Compound, Symmetry, Case, Method, Remark, Computed band gap [eV], experimental value
trirutile magnesium antimonate, -, "(100) facet, film 4.7 angstroms in thickness", GGA-PBEsol, -, 1.83, "bulk MgSb2O6 (P42/mnm): optical gap = 4.05 eV (the middle of three measurements from 3.86 to 4.3 eV, at an unstated temperature)"
monoclinic GaIn5Se6, Cm, -, HSE06@PBE, -, 0.92, -
tetragonal ZnCd2S2Se, I-4m2, -, HSE06@PBE, -, 1.98, -
BVCGe, R3m, "sheet, 2 layers", PBE+D3(BJ), -, 0.00, -
CaCd2As2, P-3m1, "(11-20) surface, 4.5 Å film", PBE0@PBE, -, 2.25, -
tetragonal ordered Mg0.75Zn0.25O, P4/mmm, "(110) facet, film 6.3 angstroms in thickness", HSEsol, -, 3.90, -
cubic magnesium germanide, -, "(111) facet, film 7.3 angstroms in thickness", rSCAN, -, 0.97, bulk Mg2Ge (Fm-3m): band gap = 0.74 eV (extrapolated to 0 K)
TiInO3, R3c, -, SCAN, -, 0.00, -
ZrSnS2TeSe, -, sheet, WC, -, 0.00, -
monoclinic Si7GeC3Sn3, Cm, -, SCAN, -, 0.00, -
NaCl-type lithium hydride, -, "(001) facet, film 4.0 angstroms in thickness", PBE0@PBE, -, 3.80, -
α-germanium selenide, -, "atomically thin sheet, 3 layers thick", r²SCAN, -, 1.10, "GeSe (Pnma): band gap = 1.26 eV (nanostructure, 4 layers, diffuse reflectance)"
cubic molybdenum, Im-3m, "(110) facet, film 6.7 angstroms in thickness", WC, -, 0.00, "bulk Mo (Im-3m): band gap = 0 eV (a metal, no gap)"
orthorhombic Hf2CuLiSe5, Cmcm, "atomically thin sheet, 1 ML", GGA-PBEsol, -, 0.31, -
PtPdSe2TeS, -, sheet, MS2, -, 1.63, -
rhombohedral AlGa4N3P2, R3m, -, GGA-PBEsol, -, 0.00, -
monoclinic GeSi2N4, P21/m, "(001) facet, film 13.6 angstroms in thickness", HSE06@PBE, -, 4.45, -
Cd2ZnTe3, Imm2, "(100) surface, 4.5 Å film", GGA-PBE, -, 2.30, -
orthorhombic LaSO, Cmce, -, BLYP+D3(BJ), -, 1.61, "band gap = 2.56 eV (powder, diffuse reflectance)"
tetragonal IrTiO4, I-4m2, "(100) facet, film 3.9 angstroms in thickness", GGA-PBE, -, 0.00, -
NiCuAl, P3m1, "(11-20) surface, 6.6 Å film", GGA-PBE, -, 0.00, -
tetragonal Cd4RbAs3, P4/mmm, -, HSE03, -, 0.44, -
monoclinic Os2P2NCl, Pc, "(010) facet, film 16.8 angstroms in thickness", HSE, doubtful: so small a gap may close between the k-points, 0.08, -
orthorhombic ordered Mg0.5Zn0.5O, Pmmm, -, PBE0@PBE, -, 4.76, "Mg0.5Zn0.5O (alloy): band gap = 4.5 eV (film, metastable solid solution)"